Calculated properties

## S$_{2}$W, neutral S-on-W antisite in a sheet, cell size N$_{atoms}$ = 36
DFT-HSE06 results
ionization potential: 5.6 eV

## Al$_{2}$As$_{5}$Ga$_{2}$In(11$\bar{2}$0) surface (R3m), slab thickness = 6.2 Å
DFT-r2SCAN results
ionization potential: 5.4 eV

## zinc-blende SiGe (F-43m), (110) surface, 4.0 Å film, hydrogen-capped
DFT-PBE results
ionization potential: 5.0 eV

## ordered GeS$_{0.5}$Se$_{0.5}$ (P2$_{1}$/m), two-dimensional (2D) nanosheet, layer count 1
WC results
ionization potential: 4.7 eV
lab value: GeS0.5Se0.5 (alloy, Pnma): ionisation energy = 5.6 eV (XPS)

## HfS$_{3}$TeZr (Cm), two-dimensional (2D) nanosheet, layer count 1
DFT-r2SCAN results
ionization potential: 5.2 eV

## GeN$_{2}$OSi(010) surface (Cc), slab thickness = 5.6 Å
DFT-PBE results
ionization potential: 6.3 eV

## ordered InP$_{0.5}$As$_{0.5}$(11$\bar{2}$0) surface (P3m1), slab thickness = 8.4 Å
DFT-PBE results
ionization potential: 5.2 eV

## thortveitite-type Ge$_{2}$In$_{2}$O$_{7}$(110) surface (C2/m), slab thickness = 10.6 Å
DFT-PBE results
ionization potential: 7.4 eV